## hexagonal Co4PtNi (P-6m2)
EAM (force field) results
shear modulus (Hill average): 58.40 GPa
Young's modulus (Hill average): 158.4 GPa
elastic constant C11: 253.0 GPa
elastic constant C12: 161.1 GPa
elastic constant C13: 128.9 GPa
elastic constant C33: 308.9 GPa

## cubic scandium trifluoride, -2% uniaxial deformation along [110]
MACE-MPA-0 (machine-learned potential) results
volume: 16.8 Å³/atom
experiment: unstrained ScF3 (Pm-3m): volume = 16.15 Å³/atom (300 K, diffraction)

## triclinic C7H11NO5 (P-1), -1% uniaxial deformation along [010]
r2SCAN+D3(BJ) results
remark: doubtful
hole mass (harmonic mean over directions): 6.033 m_e

## rhombohedral Ac2SeH4 (R-3m)
SevenNet-0 (machine-learned potential) results
volume: 17.8 Å³/atom

## Ti3Co3RuAl (C2221), +2.25% shear strain between [100] and [010]
PBEsol results
net moment: 0.21 μB/atom

## tetragonal TiPdAu (I4mm), -1% uniaxial deformation along [110]
r2SCAN results
mean transverse strain: 0.262 %

## cubic CsMnBr3 (cesium manganese tribromide) (Pm-3m)
HSE06 results
largest spin moment on one atom: 4.551 μB
experiment: CsMnBr3 (CsNiCl3 type, P63/mmc): ordered moment = 3.5 μB (for Mn, 4.5 K)

## triclinic C18H14O2S2 (P-1), pressure: 2 GPa
HISS results
calculated band gap: 1.29 eV